First-principles data

Q: What does r2SCAN+rVV10 give for Li3Be2I7 (space group C2/m)?
A: The energy of formation is -0.95 eV/atom.

Q: What does GGA-PBE give for rhombohedral Na3Ag3As2 (space group R-3m, rhombohedral)?
A: The calculated band gap is 0.33 eV.

Q: What does r2SCAN+rVV10 give for orthorhombic La2SnS5 (space group Pbam, orthorhombic)?
A: The hole mass in the heaviest direction is 1.85 mₑ, the holes' distance to the next band at their edge is 0.29 eV, the electrons' least distance to the next band, among the states near their edge is 0.82 eV and the holes' least distance to the next band, among the states near their edge is 0.10 eV.

Q: What does r2SCAN with spin-orbit coupling give for Ba3SnS4 (space group R3m)?
A: The valley splitting of the valence edge in r2SCAN is 0.000 meV.

Q: What does r2SCAN, of the electrons alone, at long wavelengths give for tetragonal Li2CdTiO4 (space group I-42m, tetragonal)?
A: The refractive index is 1.904 and the birefringence is 0.121.

Q: What does r²SCAN give for hexagonal MoTeS (space group P63mc, hexagonal)?
A: The mean electron mass is 0.51 m_e.

Q: What does GGA-PBEsol give for rhombohedral Ni3InPbS2 (space group R-3m, rhombohedral)?
A: The density is 8.09 g/cm³ and the states at Fermi level is 0.88 per eV per atom.

Task: estimate the r²SCAN result for tetragonal BiNbO4 (space group I-4m2, tetragonal).
Answer: net moment 0.00 μB/atom

Task: estimate the the Bethe-Salpeter equation (on r2SCAN's bands, from G0W0's gap) result for orthorhombic Li3PO2S2 (space group Pca21, orthorhombic) (gap: G0W0).
Answer: calculated photon energy of the first bright exciton (counted from G0W0's gap) 5.22 eV

Task: estimate the r2SCAN+rVV10 result for tetragonal K2AgAsCl6 (space group I4/m, tetragonal).
Answer: volume 25.8 Å³/atom

Task: estimate the HSE result for Na4BaP2 (space group R-3m).
Answer: calculated least direct gap 1.62 eV

Q: What does HSE give for orthorhombic C3N4 (space group Cmcm, orthorhombic)?
A: The calculated least direct gap is 2.59 eV.

Task: estimate the r²SCAN result for monoclinic KAlSi2O6 (space group P21, monoclinic).
Answer: volume 15.0 Å³/atom
As measured, KAlSi2O6 (I41/a) has a volume of 14.43 Å³/atom (diffraction).

Q: What does r2SCAN+rVV10 give for trigonal Hf2TiS6 (space group P-31m, trigonal)?
A: The net moment is 0.00 μB/atom.

Task: estimate the r²SCAN result for tetragonal LiGaAl (space group I41/amd, tetragonal).
Answer: density 3.67 g/cm³, cohesive energy 2.86 eV/atom and states at Fermi level 0.235 per eV per atom

Task: estimate the r2SCAN, harmonic result for hexagonal WNiP2 (space group P63/mmc, hexagonal) (element: Ni).
Answer: root-mean-square displacement of Ni along one axis at 298 K by r2SCAN 0.07 Å

Q: What does r²SCAN give for hexagonal LiZnP (space group P63mc, hexagonal)?
A: The density is 3.82 g/cm³, the energy above competing phases is 42 meV/atom and the cohesive energy is 2.76 eV/atom.

Task: estimate the r²SCAN result for monoclinic CaMg2Ga2N4 (space group Cm, monoclinic).
Answer: static permittivity 16.5

Q: What does r²SCAN give for trigonal Ra3Ga3NbSi2O14 (space group P321, trigonal)?
A: The electronic permittivity is 3.40, the lowest optical vibration at Γ is 69 cm⁻¹, the highest vibration at Γ, with the longitudinal shift is 1026 cm⁻¹ and the mean frequency of the polar vibrations is 141 cm⁻¹.

Task: estimate the r2SCAN, harmonic result for orthorhombic CsCuS (space group Cmcm, orthorhombic) (element: Cu).
Answer: lowest optical phonon at Γ (negative if imaginary) by r2SCAN 32 cm⁻¹, highest phonon at Γ without the LO shift by r2SCAN 422 cm⁻¹, lowest phonon among the waves that double the cell (negative if imaginary) by r2SCAN 16 cm⁻¹, most imaginary phonon (negative, or 0 if there is none) by r2SCAN 0 cm⁻¹, top of the phonon spectrum by r2SCAN 433 cm⁻¹ and mean phonon frequency by r2SCAN 137 cm⁻¹

Task: estimate the GGA-PBEsol result for trigonal PdTe5 (space group P-3m1, trigonal) (wavelength: 532, thickness: 10).
Answer: least plasma energy over polarisations 5.02 eV, reflectance at 532 nm 83 %, plasmonic quality −ε1/ε2 at 532 nm 1.97, lightness L* 93, redness a* 0.00 and yellowness b* 1

Q: What does r²SCAN give for tetragonal Cs2CaF4 (space group I4/mmm, tetragonal)?
A: The calculated band gap is 7.03 eV.

Task: estimate the r²SCAN result for orthorhombic K2Li(SCN)3 (space group Pna21, orthorhombic) (remark: without LO-TO splitting).
Answer: top optical phonon 2124 cm-1

Task: estimate the rev-vdW-DF2 result for α-GeTe (space group R3m, rhombohedral).
Answer: calculated band gap 0.54 eV
Experiment gives it an optical gap of 0.8 eV (crystalline, approximate absorption edge, probably Burstein-shifted above the true gap).